First-principles data

Formula	Space group	Case	Theory	Remark	Result	measured
ZrBaP2O8	#164	substitutional Si impurity at the P site (Si_P), 1/6 substitution	DFT-PBE	-	computed largest gap near EF 3.858 eV; computed HOMO-LUMO gap 0.000 eV	-
ordered AlSe0.75S0.25	#156	neutral S-site vacancy (V_S), simulation box of 32 atoms	r2SCAN+D3(BJ)	-	computed largest gap near EF 0.750 eV; computed HOMO-LUMO gap 0.750 eV	-
SiC3	#160	substitutional P impurity at the C site (P_C) (next to 3 C and 1 Si), biaxially strained by -0.75% in the (0001) plane ({111} in cubic notation), substituted fraction 1/21	GFN1-xTB (tight binding)	-	computed largest gap near EF 1.330 eV; computed HOMO-LUMO gap 0.000 eV	-
Ti2CaSrO6	#121	substitutional Na impurity at the Ca site (Na_Ca), 1/4 substitution	DFT-PBEsol	-	computed largest gap near EF 2.201 eV; computed HOMO-LUMO gap 0.000 eV	-
Al2InSb3	#1	-	HSE03	-	computed largest gap near EF 1.363 eV; computed HOMO-LUMO gap 1.363 eV	-
SiSeS	Pban	As substituting for Se, 1 in 16	HSEsol	doubtful	computed largest gap near EF 1.464 eV	-
GaS	R-3m	C substituting for Ga, 25% C	LAK	-	computed largest gap near EF 0.337 eV; computed HOMO-LUMO gap 0.000 eV	GaS (3-layer polytype, R-3m): band gap = 2.55 eV (film, room-temperature photoluminescence)
In2GaAl3P6	Cm	-	HSEsol	-	computed largest gap near EF 2.050 eV; computed HOMO-LUMO gap 2.050 eV	-